double perovskite Sr2CoUO6 by r2SCAN+U -> crystal density 6.82 g/cm3, energy relative to the most stable decomposition products 10 meV/atom
BaAuH3 [P4/mbm], element: H by r2SCAN meta-GGA -> average binding energy of the H atoms 0.15 eV atom⁻¹, ΔV/V0 on H insertion (V0 = volume of the H-free host) 11.7 %, decomposition energy after full hydrogen extraction (negative if stable) 27 meV/atom, magnitude of the volume expansion relative to the H-free host 11.7 %, average H binding energy 0.15 eV
BaCoS2 [Cmcm] by r2SCAN+rVV10 -> volume per atom 23.3 Å³/atom [experiment: BaCoS2 (Cmme): volume 23.35 Å³/atom (diffraction)]
SrO [Pm-3m] by HSE06 hybrid DFT -> calculated band gap Eg 4.33 eV [experiment: SrO (Fm-3m): band gap 5.7 eV]
monoclinic Tl2BiSbO4 [C2] by r2SCAN+rVV10 -> B0 28 GPa
rhombohedral RbMg2Zn2As3 [R-3m] by HSE06 hybrid DFT -> calculated smallest direct band-gap energy Eg,dir 1.36 eV
orthorhombic BaMnON [Cmcm] by r2SCAN meta-GGA -> crystal density 5.54 g/cm3, energy relative to the most stable decomposition products 85 meV/atom, atomization energy per atom 4.81 eV atom⁻¹
tetragonal Mg2ZnNiO4 [P4/mmm] by DFT (PBE) -> volume per atom 9.6 Å³/atom